DFT results

Within DFT (PBEsol), hafnium nitride (HfN) [P6₃/mmc, #194] (at 5 GPa, starting from the P63/mmc structure) is found to have a lattice parameter a of 3.102 Å, a unit cell dimension c of 5.349 Å, a density of 14.34 g cm⁻³, a mean nearest-neighbour (NN) spacing of 2.235 Å and a shortest interatomic distance involving Hf of 2.235 Å. Measurements on HfN (Fm-3m) at ambient pressure find a density of 13840 kg/m³.

Within PET-OMat-S+D3(BJ) (machine-learned potential), ZrSiTe [P4/nmm] (+1% biaxial strain in the (100) plane, other dimensions held) is found to have a wavenumber of the lowest-lying optical phonon at the Brillouin zone centre (negative if imaginary) of 96.57 cm⁻¹.

Within LAK, magnesium manganese fluoride (MgMnF₄) [Cmmm, #65] (ε_[010] = +3%, uniaxial) is found to have a magnetic moment per atom of 0.83 μB/atom.

Within PBE+U, lithium europium mercury germanide (Li₄Eu₇Hg₄Ge₁₀) [Cmmm, #65] is found to have an average volume per atom of 23.7 Å3/atom.

211 MAX phase Nb₂AlC (-2% (11-20) biaxial strain) was studied in DFT (PBEsol), where its density of states within about 0.2 eV of the Fermi energy equals 0.382 states/eV per atom, its E(ε) − E(0) equals 13.17 meV atom⁻¹ and its mean in-plane stress σ_∥ (positive = tensile) equals -7.536 GPa.

cobalt nickel silicide (Co₂Ni₃Si₁₀) [I4/mmm, #139] was studied in DFT (PBEsol), where its density of states within about 0.4 eV of the Fermi energy equals 0.206 states/eV per atom, its G_VRH equals 77.86 GPa, its Young's modulus E in the Hill approximation equals 203.6 GPa, its second-order elastic constant C11 equals 295.7 GPa, its second-order elastic constant C12 equals 85.57 GPa and its second-order elastic constant C13 equals 145.2 GPa.

WMo₃S₂Te₆ [P-6m2, #187] was studied in rev-vdW-DF2, where its average volume per atom equals 23.3 Å3/atom.

WVS₃Se [P3m1, #156] was studied in PBE+D3(BJ), where its lattice parameter a equals 3.182 Å, its unit cell dimension c equals 11.97 Å, its density equals 6.483 g cm⁻³ and its mean nearest-neighbour (NN) spacing equals 2.397 Å.

An atomically thin sheet of CrOCl was studied in DFT (PBEsol), where its EA equals 4.95 eV.

Within DFT (PBE), intermetallic Hg₃Bi₂ [P-3m1, #164] is found to have an E_f of 0.12 eV atom⁻¹.

Within SevenNet-0 (machine-learned potential), MgZnGa₄N₄F₄ [F-43m, #216] (remark: without LO-TO splitting) is found to have a top zone-centre optical mode of 610 cm⁻¹.

TiMo [Cmmm] (+3.38% shear strain between [100] and [010]) was studied in EAM (force field) (remark: doubtful: it relaxed to a cell whose proportions differ from the given one's by over 8%; without LO-TO splitting), where its top zone-centre optical mode equals 294 cm⁻¹.

Within DFT (PBE), yttrium gallium aluminum nitride (YGaAlN₃) [Cm, #8] (Cm-type order, 29% pairs of dissimilar atoms) is found to have an E_f of -1.09 eV atom⁻¹.

Within PET-MAD-S 1.6 (machine-learned potential), In₆SbAs₂P₃ [P31m, #157] (+2% (0001) biaxial strain) is found to have an E(ε) − E(0) of 8.035 meV atom⁻¹ and a mean in-plane stress σ_∥ (positive = tensile) of 2.232 GPa.

GdFe4Al8 [I4/mmm] was studied in DFT (PBEsol), where its density of states within about 0.4 eV of the Fermi energy equals 0.582 states/eV per atom, its DOS spin polarization near E_F equals -28.66 % and its largest local magnetic moment (spin contribution) equals 6.909 μB.

cubic perovskite SrTiO₃ (ε_[111] = -1.6%, uniaxial) was studied in PBE+U, where its average volume per atom equals 12.3 Å3/atom. In experiments on unstrained SrTiO3 (Pm-3m), the volume is 11.91 Å³/atom (diffraction).